DFT results

compound & symmetry & functional & result & experimental value \\
\hline
IrTiSi & #62 & r²SCAN & highest mode slope 3.1 cm-1/GPa; highest mode Gruneisen parameter 1.52; least Gruneisen parameter of modes from 50 cm-1 1.2; bulk modulus 224 GPa & - \\
sodium nickel fluoride (NaNiF3) & #62 & r²SCAN+U & highest mode slope 6.0 cm-1/GPa; highest mode Gruneisen parameter 0.93; least Gruneisen parameter of modes from 50 cm-1 -0.1; bulk modulus 82 GPa & - \\
rhombohedral yttrium oxyfluoride & - & r²SCAN & highest mode slope 2.8 cm-1/GPa; highest mode Gruneisen parameter 0.83; least Gruneisen parameter of modes from 50 cm-1 0.83; bulk modulus 146 GPa & - \\
D022 TaPd3 & I4/mmm & r²SCAN & highest mode slope 2.0 cm-1/GPa; highest mode Gruneisen parameter 2.12; least Gruneisen parameter of modes from 50 cm-1 2.12; bulk modulus 230 GPa & - \\
Ba2CaB2O6 & #12 & r²SCAN & highest mode slope 5.7 cm-1/GPa; highest mode Gruneisen parameter 0.37; least Gruneisen parameter of modes from 50 cm-1 -0.15; bulk modulus 79 GPa & - \\
EuLi2GeS4 & #121 & r²SCAN & highest mode slope 6.8 cm-1/GPa; highest mode Gruneisen parameter 0.76; least Gruneisen parameter of modes from 50 cm-1 0.03; bulk modulus 44 GPa & - \\
Ru2YbP2 & #139 & r²SCAN & highest mode slope 6.8 cm-1/GPa; highest mode Gruneisen parameter 2.32; least Gruneisen parameter of modes from 50 cm-1 0.87; bulk modulus 137 GPa & - \\
NbGaSr2O6 & #87 & r²SCAN & highest mode slope 6.2 cm-1/GPa; highest mode Gruneisen parameter 1.31; least Gruneisen parameter of modes from 50 cm-1 0.75; bulk modulus 177 GPa & - \\
LiNbO3-type zinc metastannate & - & r²SCAN & highest mode slope 5.3 cm-1/GPa; highest mode Gruneisen parameter 1.45; least Gruneisen parameter of modes from 50 cm-1 0.56; bulk modulus 193 GPa & - \\
BeCN2 & I-42d & r²SCAN & highest mode slope 6.0 cm-1/GPa; highest mode Gruneisen parameter 0.25; least Gruneisen parameter of modes from 50 cm-1 -0.8; bulk modulus 89 GPa & - \\
stannite-type copper zinc silicon sulfide & - & r²SCAN & highest mode slope 6.6 cm-1/GPa; highest mode Gruneisen parameter 1.16; least Gruneisen parameter of modes from 50 cm-1 -0.4; bulk modulus 88 GPa & - \\
diamond cubic silicon & - & r²SCAN & highest mode slope 5.2 cm-1/GPa; highest mode Gruneisen parameter 0.98; least Gruneisen parameter of modes from 50 cm-1 0.98; bulk modulus 97 GPa & bulk modulus 98 GPa (isothermal) \\
ordered Ga0.25Al0.75N & #6 & r²SCAN & highest mode slope 4.1 cm-1/GPa; highest mode Gruneisen parameter 1.15; least Gruneisen parameter of modes from 50 cm-1 -0.21; bulk modulus 208 GPa & - \\
ordered WSe0.5S1.5 & #187 & r²SCAN+rVV10 & highest mode slope 3.5 cm-1/GPa; highest mode Gruneisen parameter 0.33; least Gruneisen parameter of modes from 50 cm-1 0.15; bulk modulus 41 GPa & - \\
CoMn2Sb & #44 & r²SCAN & highest mode slope 7.1 cm-1/GPa; highest mode Gruneisen parameter 1.98; bulk modulus 67 GPa & - \\
trirutile-type magnesium bismuthate & - & r²SCAN & highest mode slope 7.5 cm-1/GPa; highest mode Gruneisen parameter 1.55; bulk modulus 139 GPa & - \\
ordered Sb2Se1.5S1.5 & #26 & r²SCAN+rVV10 & highest mode slope 0.6 cm-1/GPa; highest mode Gruneisen parameter 0.05; least Gruneisen parameter of modes from 50 cm-1 -0.23; bulk modulus 27 GPa & - \\
calcium metavanadate (CaV2O6) & #12 & r²SCAN & highest mode slope -3.3 cm-1/GPa; highest mode Gruneisen parameter -0.06; least Gruneisen parameter of modes from 50 cm-1 -0.8; bulk modulus 19 GPa & bulk modulus 49.1 GPa (powder, high-pressure synchrotron X-ray diffraction) \\
ScCoGe & Pnma & r²SCAN & highest mode slope 4.4 cm-1/GPa; highest mode Gruneisen parameter 1.70; least Gruneisen parameter of modes from 50 cm-1 0.6; bulk modulus 115 GPa & - \\
C8H16Au2N8Zn & C2/m & r²SCAN+rVV10 & highest mode slope 2.6 cm-1/GPa; highest mode Gruneisen parameter 0.01; least Gruneisen parameter of modes from 50 cm-1 -0.21; bulk modulus 13 GPa & - \\
rosiaite-type manganese antimonate & - & r²SCAN+U & highest mode slope 3.4 cm-1/GPa; highest mode Gruneisen parameter 0.61; least Gruneisen parameter of modes from 50 cm-1 -0.9; bulk modulus 117 GPa & - \\
hexagonal Li2O2 & P63/mmc & r²SCAN & highest mode slope 3.6 cm-1/GPa; highest mode Gruneisen parameter 0.35; least Gruneisen parameter of modes from 50 cm-1 0.3; bulk modulus 81 GPa & bulk modulus 94.77 GPa (powder, synchrotron XRD in a diamond anvil cell to 57 GPa) \\
Ga2FeZr6 & #189 & r²SCAN & highest mode slope 1.3 cm-1/GPa; highest mode Gruneisen parameter 0.60; least Gruneisen parameter of modes from 50 cm-1 0.2; bulk modulus 104 GPa & - \\
Pt7Mn & #225 & r²SCAN & highest mode slope 2.1 cm-1/GPa; highest mode Gruneisen parameter 2.65; least Gruneisen parameter of modes from 50 cm-1 1.7; bulk modulus 249 GPa & - \\